[r2SCAN] tetragonal perovskite BaO3Ti, uniaxial strain ∥ [100]: -2% (remark: doubtful): lattice parameter c = 4.167 Å, shortest O–neighbor distance in the first coordination shell = 1.815 Å [experiment: unstrained BaO3Ti (tetragonal, P4mm): a = 3.994, c = 4.022 Å (polycrystal, X-ray diffraction)]
[PBEsol] trigonal AlGaNP (space group P3m1): B0 = 118 GPa
[PBEsol] trigonal AlKMo2O8 (space group P-3m1) (remark: without LO-TO splitting): highest phonon wavenumber at q = 0 (without LO–TO splitting) = 995 cm^-1 [experiment: highest zone-centre phonon 1003 cm⁻¹ (powder, 295 K, Raman spectroscopy)]
[SevenNet-0+D3(BJ) (machine-learned potential)] rhombohedral BiIn2SbTe6 (space group R3m), +2% equibiaxial strain in (001), other strain components zero: ΔE vs. the undeformed cell = 6.832 meV per atom, ⟨σ∥⟩ (tension positive) = 1.654 GPa
[HSE06@PBE] 3C-CSi, uniaxial strain ∥ [110]: +1.5%: calculated band gap = 2.15 eV [experiment: unstrained CSi (F-43m): band gap 2.3 eV]
[PET-MAD-S 1.6 (machine-learned potential)] cubic Ge5N8Sn (space group F-43m), uniaxial strain ∥ [001]: -0.8%: ΔE vs. the undeformed cell = 0.480 meV per atom, uniaxial stress (+ tensile, − compressive) = -1.818 GPa
[PBE+D3(BJ)] tetragonal BaO2SSn (space group P4/mmm): volume = 18.1 A^3/atom
[PBE] L12 GaNi3: min. optical phonon freq. at Γ (imag. as negative) = 170.8 cm^-1
[PET-OMat-S (machine-learned potential)] CoNiCuAl3 (space group P4mm): heat of formation = -0.50 eV per atom
[GFN1-xTB (tight binding)] orthorhombic CGe4Si5 (space group Imm2), +0.5% (001) biaxial strain: ΔE vs. the undeformed cell = 0.420 meV per atom, ⟨σ∥⟩ (tension positive) = 0.661 GPa
[LDA] tetragonal Bi2CdPb (space group P-4m2): volume = 28.2 A^3/atom
[PBEsol] Ni2PAs (space group Amm2), Amm2 order with 50% unlike pairs: N(E) within ~0.4 eV of EF = 0.533 states/eV per atom, total energy minus that of the Amm2 configuration in which 39% of pairs are unlike = -1.964 meV per atom
[PBEsol] trigonal C6Ta2Ti2VZr (space group P3m1), -2% (0001) biaxial strain: N(E) within ~0.4 eV of EF = 0.305 states/eV per atom, ΔE vs. the undeformed cell = 16.18 meV per atom, ⟨σ∥⟩ (tension positive) = -12.71 GPa
[PBE+D3(BJ)] monoclinic InSe, +0.75% (010) biaxial strain: calculated lowest direct bandgap = 1.064 eV [experiment: unstrained InSe (hexagonal layered): smallest direct gap 1.4 eV]
[PET-OMAD-S (machine-learned potential)] tetragonal GeIrPd (space group P4/nmm): heat of formation = -0.29 eV per atom
[revPBE] anatase O2Ti (space group I4_1/amd), uniaxial strain ∥ [001]: +1%: volume = 11.9 A^3/atom [experiment: unstrained O2Ti (I41/amd): volume 11.17 Å³/atom (diffraction)]
[PBE] wurtzite AlAs: min. optical phonon freq. at Γ (imag. as negative) = 70.77 cm^-1, ⟨ε∞⟩ = 9.523 [experiment: AlAs (F-43m): electronic permittivity 8.16]
[RPBE] orthorhombic CCo2Se (space group Pmn2_1): calculated band gap = 0.00 eV
[PBEsol] cubic CoMnSe (space group F-43m): mass per unit volume = 7.576 g/cm³, average distance from each atom to its closest neighbor = 2.394 Å, lattice parameter along the a axis = 5.530 Å, mean distance between the selenium site and the 4 closest atoms = 2.394 Å
[PBE+D3(BJ)] hexagonal S4TaW (space group P-6m2), +2% equibiaxial strain in (0001), other strain components zero: average distance from each atom to its closest neighbor = 2.451 Å, shortest W–neighbor distance in the first coordination shell = 2.437 Å, longest W bond length in the first coordination shell = 2.437 Å
[PBE] tetragonal AlNbO6Sr2 (space group P4/mmm) (remark: doubtful): hole effective mass (harmonic mean over directions) = 1.284 mₑ
[PET-MAD-S 1.6 (machine-learned potential)] monoclinic Ge6Si5Sn (space group C2): B0 = 73 GPa
[r2SCAN+D3(BJ)] w-BN: volume = 5.9 A^3/atom [experiment: BN (F-43m): volume 5.91 Å³/atom (diffraction)]
[PBEsol] trigonal Mg4O8SiTi (space group P3m1): hole effective mass (harmonic mean over directions) = 2.875 mₑ
[SCAN] CrSb2 (space group Pnnm): magnetic moment per atom = 1.00 Bohr magnetons per atom [experiment: CrSb2 (I4/mcm): saturation moment per atom 0.4 μB (saturation moment)]
[WC] trigonal CrNiSe2 (space group P-3m1), uniaxial strain ∥ [1-100]: +0.8%: calculated band gap = 0.00 eV
[PBEsol] monoclinic GeMoSi3W (space group Pm), +1% (001) biaxial strain: lattice parameter along the a axis = 6.518 Å, b = 3.256 Å, lattice parameter c = 7.882 Å, mass per unit volume = 8.669 g/cm³, average distance from each atom to its closest neighbor = 2.587 Å, shortest W–neighbor distance in the first coordination shell = 2.583 Å
[PBE] rocksalt NSc (space group Fm-3m): volume = 11.5 A^3/atom [experiment: volume 10.94 Å³/atom (diffraction)]
[HSE06@PBE] orthorhombic GeO8Sn3 (space group Cmmm), uniaxial strain ∥ [010]: -1%: calculated band gap = 2.74 eV
[PET-MAD-S 1.6+D3(BJ) (machine-learned potential)] trigonal HfS4Ti (space group P-3m1), uniaxial strain ∥ [0001]: +2.4%: min. optical phonon freq. at Γ (imag. as negative) = 32.38 cm^-1
[PBE+D3(BJ)] CdSnO3 (space group R32), +3% biaxial strain in the (0001) plane, other dimensions held: ΔE vs. the undeformed cell = 25.69 meV per atom, ⟨σ∥⟩ (tension positive) = 9.524 GPa
[PBE] zincblende BP (space group F-43m): effective mass of electrons = 0.31 mₑ [experiment: electron mass 0.67 m_e (zincblende, 300 K)]